With r²SCAN, we obtain for SrCaAuAg in Amm2 a cell volume per atom of 28.2 Å3/atom. With MACE-MPA-0 (machine-learned potential), we obtain for orthorhombic BaAg₂SnS₄ in I222, No. 23 (-3.6% strain along the [010] axis, no transverse cell relaxation) a lowest optical-branch frequency at the BZ center (negative for an imaginary mode) of 44.93 cm-1. Calculations on Mg2ZrLi in P4/mmm (on the lattice of Mg2ZrCu) with PBEsol yield a DOS within ~0.2 eV of EF of 0.738 states/eV per atom, a mean magnitude of the group velocity on the Fermi surface of 4.424 10⁵ m/s, a direction-averaged Drude plasma frequency of 5.193 eV, a bare in-plane plasma frequency ωp,ab of 5.814 eV, a Drude plasma energy ħω_p along the c axis of 3.644 eV and a ⟨ρλ⟩ (orientational average) of 9.915 10⁻¹⁶ Ω m². With PBEsol, we obtain for orthorhombic NbMoPtAl₅ in Pmm2, No. 25 a DOS within ~0.2 eV of EF of 0.430 states/eV per atom, a G_VRH of 89.77 GPa, a VRH-averaged elastic modulus E of 226.1 GPa, an isotropic Poisson ratio (VRH) of 0.259, a vL (polycrystal) of 6.239 km s⁻¹ and a polycrystalline shear wave velocity of 3.556 km s⁻¹. With OFR2, we obtain for tetragonal TaCu in P4/mmm, No. 123 a DOS within ~0.2 eV of EF of 0.846 states/eV per atom and a mean magnitude of the group velocity on the Fermi surface of 5.108 10⁵ m/s. Calculations on HfZr2Zn3 in P4/mmm with PBEsol yield a lowest optical-branch frequency at the BZ center (negative for an imaginary mode) of 87.06 cm-1. With MACE-MPA-0 (machine-learned potential), we obtain for MgHf3As4 in Pm-3m a cell volume per atom of 19.9 Å3/atom. Calculations on tetragonal LiAgGa₂Se₄ in I4̄, No. 82 with PBEsol yield a heat of formation of -0.65 eV atom⁻¹. Calculations on tetragonal ordered Sn₀.₅Si₀.₅O₂ in I4̄, No. 82 (-3.6% strain along the [100] axis, no transverse cell relaxation) with HSE06 yield a computed Eg of 5.23 eV. With HSE06, we obtain for trigonal WMo₂Se₂Te₄ in P3m1, No. 156 ((0001)-plane biaxial strain: -2%) a computed Eg of 1.08 eV. Calculations on rhombohedral Y₂ZnTiO₆ in R3̄, No. 148 with HSE06 yield a bulk modulus B0 of 130 GPa. With PBEsol, we obtain for monoclinic Nb₂MoO₈ in Cm, No. 8 a cell volume per atom of 13.9 Å3/atom. With r²SCAN, we obtain for monoclinic Ca₂SiSe₅ in Cm, No. 8 a heat of formation of -1.21 eV atom⁻¹. With HSE06, we obtain for 1T-PdSe2 in P-3m1 (at 20 GPa) a cell volume per atom of 16.5 Å3/atom. When PdSe2 (Pbca) at ambient pressure is measured, the volume is 21.20 Å³/atom (diffraction). Calculations on 8H-SiC (+3% strain applied along the [0001] axis) with PBEsol yield a ΔE vs. the undeformed cell of 14.88 meV/atom and a uniaxial tensile stress (negative in compression) of 15.15 GPa. With r²SCAN, we obtain for tetragonal LaIr₂Ga₂ in I4/mmm, No. 139 a bulk resistivity at room temperature of 21.4 uOhm cm.